Calculated properties

With PBEsol, we obtain for a sheet of SnSb2Te4 (+1.5% biaxial strain in its plane) an electron affinity of 4.5 eV.

As measured, HgSe (cubic, F-43m) has a density of 8.21 g/cm³ (298 K). Calculations on wurtzite HgSe [P63mc] with PBE+D3(BJ) yield a density ρ of 7.884 g/cc, an average nearest-neighbour interatomic distance of 2.672 Å, a lattice parameter a of 4.362 Å, a c lattice constant of 7.146 Å and a minimum nearest-neighbour distance for Hg of 2.672 Å.

Calculations on Li4NbO4 [I4/m] (+1% biaxial strain in the (001) plane) with PBEsol yield a lattice parameter a of 7.706 Å, a c lattice constant of 3.231 Å, a density ρ of 3.196 g/cc, an average nearest-neighbour interatomic distance of 1.931 Å, a minimum first-shell coordination distance d_min of Li of 1.930 Å and a longest Li bond length in the first coordination shell of 2.048 Å.

With PET-MAD-S 1.6 (machine-learned potential), we obtain for Li2InN [Cmcm] (remark: doubtful: it relaxed to a cell whose proportions differ from the given one's by over 8%) an E_form of -0.3 eV per atom.

In experiments on ZrN (Fm-3m), the volume is 11.99 Å³/atom (diffraction). With r²SCAN, we obtain for cubic ZrN a cell volume per atom of 12 A^3/atom.

Calculations on ordered Si0.5Sn0.5 [P3m1] with LDA yield a cell volume per atom of 27 A^3/atom.

Calculations on ScBN2 [P-6m2] (on the lattice of AlBN2) with rev-vdW-DF2 yield an average nearest-neighbour interatomic distance of 1.662 Å and a ⟨d⟩ from the Sc site to its 3 NNs of 1.662 Å.

Calculations on Ba2N [R-3m] with PET-OMAD-S (machine-learned potential) (remark: doubtful: it includes the strain energy of another functional's geometry) yield an E_form of -0.5 eV per atom.

In the lab, unstrained CdSe (P63mc) shows a band gap of 1.7 eV (bulk). With HSE06@PBE, we obtain for wurtzite CdSe [P63mc] (-3% uniaxial strain along [0001]) a calculated direct band gap of 1.460 eV.

With PW91, we obtain for Ir2AlSi2 [P-3m1] an E_form of -0.6 eV per atom.

Calculations on BaSr2Zr3O9 [P-3m1] (on the lattice of BaSr2Ti3O9) with r²SCAN (remark: doubtful) yield a harmonic average of the effective mass of holes over crystal directions of 0.579 m₀.

Calculations on LiWO3 [R-3c] with PBE (remark: without LO-TO splitting) yield a highest-frequency Γ mode without LO–TO splitting of 811 cm^-1.